formula  symmetry  case  method  remark  result  experiment
(100) Hf2PbSi surface  Pmn21, No. 31  slab thickness = 7.9 Å  r2SCAN+rVV10  doubtful: it includes the strain energy of another functional's geometry  surface energy 1.5 J/m2  -
TaNb2C3  P-3m1, No. 164  point defect W_Nb, 1 out of 8  optB88-vdW  doubtful: it includes the strain energy of another functional's geometry  substitution energy 1.6 eV  -
InGaSeTe  R3m, No. 160  freestanding sheet, 3-layer-thick film  DFT (LDA)  -  computed smallest direct gap 0.640 eV  -
Li3Au2F5  Immm, No. 71  -  DFT-r2SCAN  doubtful: it includes the strain energy of another functional's geometry  formation energy -2.1 eV/atom  -
(001) Co3Ni2 surface  C2/m, No. 12  slab thickness = 3.9 Å  DFT-r2SCAN  doubtful: it includes the strain energy of another functional's geometry  surface energy 2.8 J/m2  -
(11-20) MgZnSSe surface  P3m1, No. 156  slab thickness = 8.0 Å  DFT-r2SCAN  -  mean distance to the nearest neighbour 2.367 Å; distance between the film's outermost nuclei 6.726 Å; shortest distance between two atoms 2.244 Å  -
Ga3P2As  P3m1  (11-20) surface, 3.9 Å film  MACE-MPA-0 (machine-learned potential)  -  surface energy 0.6 J/m2  -
PbSnS2  Amm2, No. 38  neutral point defect Va_S (5-fold site), 24-atom cell, μi = μi(pure element)  rVV10  -  formation energy 2.2 eV  -
MoSSe  Pm, No. 6  freestanding sheet, 2-layer-thick film  DFT (LDA)  -  cleavage energy 0.3 J/m2  -
(100) ZrHfO4 surface  I-4m2, No. 119  slab thickness = 4.0 Å  DFT-PBEsol  -  electron affinity 3.0 eV  -
Sr2HfTiO6  I4/m  (100) surface, 8.4 Å film  SevenNet-0 (machine-learned potential)  -  surface energy 1.0 J/m2  -
SnHfO3  R-3, No. 148  freestanding sheet, 2-layer-thick film  rev-vdW-DF2  -  electron affinity 2.6 eV  -
In3Se2S  Cm, No. 8  freestanding sheet, 2-layer-thick film  PBE+D3(BJ)  -  electron affinity 4.6 eV  -
Ti3NbC2  Imm2, No. 44  -  DFT-r2SCAN  -  density of states within about 0.4 eV of the Fermi level 0.577 states/eV per atom  -
TaNb2CN2  Immm, No. 71  neutral point defect Va_Nb, supercell of 30 atoms  DFT-r2SCAN  doubtful: the cells may differ in a second way, such as a distortion that only some of them made, so their differences needn't come from the stated change  mean outward shift of the defect site's first shell of neighbours 0.025 Å; largest shift of a host atom 0.169 Å  -
Mg2AuCu3  R-3m, No. 166  neutral point defect Au_Cu, -0.75% biaxial strain in the (0001) plane (cubic {111}), 24-atom supercell  DFT-PBE  -  mean outward shift of the defect site's first shell of neighbours 0.049 Å; largest shift of a host atom 0.115 Å  -
GaPO4  C2221  (110) surface, 9.7 Å film  DFT (LDA)  -  ionization energy 8.4 eV  -
(110) Cs2SnBr2I4 surface  Imm2, No. 44  slab thickness = 6.6 Å  HSE06@PBE  -  computed smallest direct gap 1.588 eV  Cs2SnBr2I4 (alloy, Fm-3m): optical gap = 1.4 eV (film, UV-vis-NIR absorption edge)
Bi2Te3-type In2Te3  R-3m  -  PBE+D3(BJ)  -  lattice constant a 4.285 Å; lattice constant c 28.27 Å; density 6.784 g/cm³; mean distance to the nearest neighbour 2.951 Å; mean spacing of the layers 9.425 Å  a = 4.27, c = 29.65 Å (tetradymite type, high-pressure phase); In2Te3 (sphalerite, F-43m): density = 5.8 g/cm³ (high-temperature form)
Pd2GaSb  -  film, in (100) orientation,, thickness ≈ 7 Å, indices referred to the ordered cell, Bi substituted for the outermost Sb  DFT-PBE  -  work function 4.3 eV  -
Fe3PtNi2  Cmmm, No. 65  -  DFT (LDA)  -  computed band gap 0.0 eV  -
MnZnS2  P4/mmm  -  DFT (LDA)  -  density of states within about 0.4 eV of the Fermi level 0.421 states/eV per atom; spin polarisation near the Fermi level -32.24 %; largest spin moment on one atom 3.543 μB  -
CuInF4  C2/m  Ti substituting for In, 1 in 5  DFT-PBEsol  -  lattice constant a 6.899 Å; lattice constant b 7.268 Å; lattice constant c 3.333 Å; mean distance from the doped site to its 6 nearest neighbours 1.940 Å; change in volume per atom -1.393 %  -
SnCuPF  P4/mmm, No. 123  point defect Ag_Cu, Ag doping level: 25%  DFT-r2SCAN  -  density of states within about 0.4 eV of the Fermi level 0.147 states/eV per atom  -
TaSTe  R3m, No. 160  freestanding sheet, 4-layer-thick film  r2SCAN+D3(BJ)  -  cleavage energy 0.5 J/m2  -
(110) MgTaN2 surface  P4/mmm, No. 123  slab thickness = 10.9 Å  PET-OMAD-S (machine-learned potential)  -  surface energy 1.2 J/m2  -
Pd2PtAu2Ag  Amm2, No. 38  -  EAM (force field)  -  bulk modulus 171 GPa  -
rock-salt MgS  Fm-3m  (110) surface, 5.5 Å film  PW91  -  ionization energy 4.7 eV  -
cotunnite-type CaH2  Pnma  (010) surface, 5.4 Å film  DFT-r2SCAN  -  computed smallest direct gap 3.959 eV  -
brookite TiO2  Pbca  -  DFT-PBEsol  -  volume 11 Å³/atom  volume = 10.72 Å³/atom (diffraction)
TaNbTe8  P422  -  DFT-PBE  -  elastic Debye temperature 179.2 K  -
CsSbWO6  Imma, No. 74  -  DFT-PBEsol  -  lattice constant a 7.243 Å; lattice constant b 7.316 Å; lattice constant c 10.37 Å; density 6.461 g/cm³; mean distance to the nearest neighbour 2.050 Å; mean distance from Sb to its 6 nearest neighbours 1.982 Å  -